DFT results

Hf4AuCu (space group No. 12), ε_biax = -2% in the (001) plane
functional: PBE
V/N: 19.3 Å^3/atom

Ti3NbO8 (space group No. 10), ε_biax = -1.5% in the (100) plane
functional: GFN1-xTB (tight binding)
DOS within ~0.4 eV of E_F: 0.334 states/eV per atom
energy difference ΔE with respect to the unstrained lattice: 3.037 meV per atom
average in-plane stress (tensile positive): -3.556 GPa

tetragonal CsAuCl3 perovskite
functional: PBE0@PBE
calculated E_g: 1.96 eV

PtNi3SiGe3 (space group No. 6), -0.8% strain applied along the [001] axis
functional: SevenNet-0 (machine-learned potential)
V/N: 14.1 Å^3/atom

ordered SnS1.5Se0.5 (space group No. 156), ε_biax = -3.6% in the (0001) plane
functional: PBEsol+D3
remark: doubtful: the gap is so narrow that the bands may be inverted
harmonic average of the effective mass of holes over crystal directions: 0.435 mₑ

SnZnS2 (space group No. 160), ε_biax = +1.2% in the (0001) plane
functional: rev-vdW-DF2
energy difference ΔE with respect to the unstrained lattice: 1.994 meV per atom

indium nitride (InN) (space group No. 216), ε_biax = -2.4% in the (001) plane
functional: GFN1-xTB (tight binding)
energy difference ΔE with respect to the unstrained lattice: 6.714 meV per atom
average in-plane stress (tensile positive): -2.596 GPa

CuInSn2P4 (space group I-4)
functional: PET-OMAD-S (machine-learned potential)
K_0: 71 GPa

ordered InAs0.75P0.25 (space group No. 215)
functional: r2SCAN
calculated E_g^dir: 0.321 eV

cobalt blue (CoAl2O4)
functional: PBEsol+U
remark: not the ground state
net magnetization: 0.43 μB/atom

ordered AlAs0.5Sb0.5 (space group No. 8), Cm ordering, 44% unlike pairs
functional: PBE
total energy with respect to the Cm configuration with 61% unlike-atom pairs: 8.852 meV per atom

ordered Hf0.5Zr0.5O2 (space group No. 115)
functional: GW (G0W0 from PBE)
calculated E_g: 5.85 eV

rhombohedral chromium(III) selenide, ε_biax = +1.2% in the (0001) plane
functional: PBE
maximum local spin moment: 2.877 μB
energy difference ΔE with respect to the unstrained lattice: 1.746 meV per atom
average in-plane stress (tensile positive): 1.339 GPa
observed: unstrained Cr2Se3 (R-3): ordered moment 2.6 μB (for Cr, 6.5 K, quoted from the magnetic structure study of Adachi et al.)

ordered Sn0.5Si0.5O2 (space group No. 3), ε_biax = +2.4% in the (010) plane
functional: rigid-ion Morse (force field)
energy difference ΔE with respect to the unstrained lattice: 4.677 meV per atom
average in-plane stress (tensile positive): 1.918 GPa

fct CoPt, spins antiparallel between neighbouring (110) planes
functional: PBE
DOS within ~0.4 eV of E_F: 2.016 states/eV per atom
maximum local spin moment: 1.159 μB
observed: CoPt (P4/mmm): ordered moment 1.7 μB (for Co, on a powder)

TiZrO4 (space group Cmmm), on the lattice of HfZrO4
functional: GW (G0W0 from PBE)
calculated E_g: 3.18 eV
observed: unstrained TiZrO4 (alloy, Pbcn): band gap 3.65 eV (diffuse reflectance at room temperature)

ordered CdSe0.2Te0.8 (space group No. 160), ε_biax = -2.4% in the (0001) plane
functional: PET-OMat-S (machine-learned potential)
V/N: 34.0 Å^3/atom

Hf2TaC3 (space group I4/mmm)
functional: r2SCAN
calculated E_g: 0.00 eV

ordered LiTa0.5Nb0.5O3 (space group No. 15)
functional: HSE06@PBE
calculated E_g: 5.76 eV

gallium nitride (GaN) (space group No. 194)
functional: GFN1-xTB (tight binding)
V/N: 11.3 Å^3/atom
observed: GaN (P63mc): volume 11.52 Å³/atom (diffraction)

ordered Ba0.5Sr0.5HfO3 (space group No. 65), +1.5% strain applied along the [100] axis
functional: AM05
calculated E_g: 3.49 eV

K3Na3Bi2 (space group P-6m2)
functional: r2SCAN
heat of formation: -0.47 eV atom⁻¹

hexagonal close-packed magnesium, ε_biax = -2% in the (0001) plane
functional: PBEsol
calculated E_g: 0.00 eV
observed: unstrained Mg (P63/mmc): band gap 0 eV (a metal, no gap)

InGa5Se4S2 (space group Cm)
functional: MACE-MPA-0+D3(BJ) (machine-learned potential)
V/N: 24.6 Å^3/atom